{"compound": "GaAl5As6", "space_group": "Pmm2", "system": "at 2 GPa", "method": "PBEsol", "average volume per atom [Å^3/atom]": 22.3}
{"compound": "cubic PtSSb", "space_group": "P213", "method": "r2SCAN", "average volume per atom [Å^3/atom]": 20.3}
{"compound": "hexagonal RuSiZr", "space_group": "P-62m", "method": "PET-OMAD-S (machine-learned potential)", "average volume per atom [Å^3/atom]": 15.6, "measured": "volume 15.78 Å³/atom (diffraction)"}
{"compound": "cubic Ni7Zn", "space_group": "Fm-3m", "method": "TM", "average volume per atom [Å^3/atom]": 10.6}
{"compound": "orthorhombic AlO3Ti", "space_group": "Pnma", "system": "+4.5% (001) biaxial strain", "method": "PBEsol", "average volume per atom [Å^3/atom]": 9.5}
{"compound": "FeSi-type SbZr", "method": "HSE03", "average volume per atom [Å^3/atom]": 22.5}
{"compound": "chalcopyrite-type CuN2P", "system": "-0.8% (100) biaxial strain", "method": "HSE06", "average volume per atom [Å^3/atom]": 9.5}
{"compound": "hexagonal BaPb5", "space_group": "P6/mmm", "method": "MACE-MPA-0 (machine-learned potential)", "average volume per atom [Å^3/atom]": 33.9}
{"compound": "tetragonal LaNi2S4", "space_group": "I41/a", "method": "HSE06", "average volume per atom [Å^3/atom]": 19.4}
{"compound": "RhRu6", "space_group": "R-3m", "method": "r2SCAN", "average volume per atom [Å^3/atom]": 13.6}
{"compound": "hexagonal Cl2CsHgNO3", "space_group": "P63/mmc", "method": "MACE-MPA-0 (machine-learned potential)", "average volume per atom [Å^3/atom]": 23.0}
{"compound": "triclinic C48H20Cl4", "space_group": "P-1", "system": "at 2 gigapascals", "method": "SCAN+rVV10", "average volume per atom [Å^3/atom]": 9.1, "measured": "C48H20Cl4 (P-1) at ambient pressure: volume 10.75 Å³/atom (200 K, diffraction)"}